At the CHGNet 0.3.0 (machine-learned potential) level, Ruddlesden-Popper barium orthostannate in No. 139 (shear strain of +3% between the [001] and [100] directions) shows a lowest optical phonon at the zone centre (negative if imaginary) of 80.21 cm⁻¹.

At the PBEsol level, Ba2IrNiO6 in Fm-3m (+3% biaxial strain in the (001) plane) shows a lowest optical phonon at the zone centre (negative if imaginary) of 90.86 cm⁻¹.

According to r2SCAN, anatase (titanium dioxide) (+2% equibiaxial strain in (100)) has a lowest optical phonon at the zone centre (negative if imaginary) of 115.0 cm⁻¹, a mean lattice thermal conductivity at 300 K of 9.143 W/(m K), a lattice thermal conductivity across the c axis at 300 K of 10.89 W/(m K), a lattice thermal conductivity along the c axis at 300 K of 5.655 W/(m K) and a mean lattice thermal conductivity at 300 K with a single isotope of each element of 9.168 W/(m K). In the lab, TiO2 (I41/amd) shows a thermal conductivity of 13.9 W/(m K) (film, 345 nm, in the basal plane, 295 K, beam-offset time-domain thermoreflectance) and a thermal conductivity of 4.3 W/(m K) (film, 345 nm, along c, 295 K, time-domain thermoreflectance). In the lab, TiO2 (anatase, I41/amd) shows a thermal conductivity of 5.7 W/(m K) (300 nm polycrystalline sputtered film, through-thickness, electrical conductivity below 3 S/m, pulsed light heating thermoreflectance).

According to Stillinger-Weber (force field), Hg₅SSeTe₃ in No. 160 (+1% axial strain in the [0001] direction) has a lowest optical phonon at the zone centre (negative if imaginary) of 22.75 cm⁻¹.